First-principles data

At the HSE06 level, tetragonal Ba-Pt-Cd compound BaPt<sub>2</sub>Cd<sub>2</sub> (space group I4/mmm, No. 139) (pressurized to 3 GPa) shows a min. optical phonon freq. at Γ (imag. as negative) of 71.18 cm⁻¹. According to r2SCAN, tetragonal manganese palladium germanide Mn<sub>4</sub>Pd<sub>4</sub>Ge (space group I4/mmm, No. 139) (in the unit cell of Ag<sub>4</sub>Pd<sub>4</sub>Ge) has a min. optical phonon freq. at Γ (imag. as negative) of 74.78 cm⁻¹. At the sX-LDA level, chalcostibite CuSbS<sub>2</sub> (pressurized to 6 GPa) shows a calculated lowest direct bandgap of 1.768 eV. In experiments on CuSbS2 (orthorhombic chalcostibite, Pnma) at ambient pressure, the smallest direct gap is 1.41 eV (powder, UV-VIS-NIR diffuse reflectance). According to PBEsol+DMFT, MoIrGe (space group F-43m) (on the lattice of TiIrGe) has a calculated electronic band gap of 0.0 eV. According to PBEsol, CaZn2SiAs (space group I4mm) (remark: without LO-TO splitting) has a highest Γ-point phonon frequency of 294 cm⁻¹. At the r²SCAN+D3(BJ) level, monoclinic Cu<sub>2</sub>VTeS<sub>3</sub> (space group Cm, No. 8) (+1.5% (001) biaxial strain, out-of-plane dimension fixed) shows a min. optical phonon freq. at Γ (imag. as negative) of 78.11 cm⁻¹. At the PBEsol level, cubic Ru-Pt compound RuPt<sub>3</sub> (space group Pm-3m, No. 221) shows a min. optical phonon freq. at Γ (imag. as negative) of 132.0 cm⁻¹, an electron-phonon coupling strength λ of 0.435 and a 300 K electron mean free path of 5.050 nm. According to PBEsol, trigonal Zn<sub>2</sub>STe (space group P3m1, No. 156) (uniaxial [11-20] strain of +3%) has a V/N of 24 A^3/atom. At the SevenNet-0 (machine-learned potential) level, monoclinic InAl<sub>3</sub>N<sub>3</sub>Sb (space group Pm, No. 6) (remark: doubtful: it relaxed to a cell whose proportions differ from the given one's by over 8%) shows a V/N of 17 A^3/atom. At the rVV10 level, rhombohedral tantalum niobium selenide TaNb<sub>3</sub>Se<sub>8</sub> (space group R3m, No. 160) shows a DOS within ~0.4 eV of E<sub>F</sub> of 0.713 states/eV per atom and a highest Gamma-point phonon wavenumber of the calculated cell of 260.2 cm⁻¹. At the PBEsol level, monoclinic cesium gold copper selenide Cs<sub>2</sub>AuCuSe<sub>2</sub> (space group C2/m, No. 12) (remark: doubtful) shows a hole effective mass (harmonic mean over directions) of 0.379 m0. According to PET-MAD-S 1.6 (machine-learned potential), trigonal W<sub>3</sub>VSi<sub>2</sub>C<sub>6</sub> (space group P3m1, No. 156) (pressurized to 2.5 GPa) has a min. optical phonon freq. at Γ (imag. as negative) of 38.04 cm⁻¹. According to optPBE-vdW, orthorhombic Cu-Zn-Bi compound CuZnBi (space group Cmcm, No. 63) has a DOS within ~0.2 eV of E<sub>F</sub> of 0.302 states/eV per atom. At the rMS-RPBEl level, WOBr2I2 (space group C2/m) shows a calculated electronic band gap of 0.0 eV. At the r2SCAN level, NaLiHg2I6 (space group Cm) shows a hole effective mass (harmonic mean over directions) of 0.629 m0, a highest Gamma-point phonon wavenumber of the calculated cell of 195.2 cm⁻¹ and an energy of mixing ΔE<sub>mix</sub> (reference states: NaHgI<sub>3</sub> and LiHgI<sub>3</sub>, both in space group C2/m) of 2.250 meV per atom. At the BEEF-vdW level, SnPbSi2Te6 (space group P312) shows a V/N of 36 A^3/atom.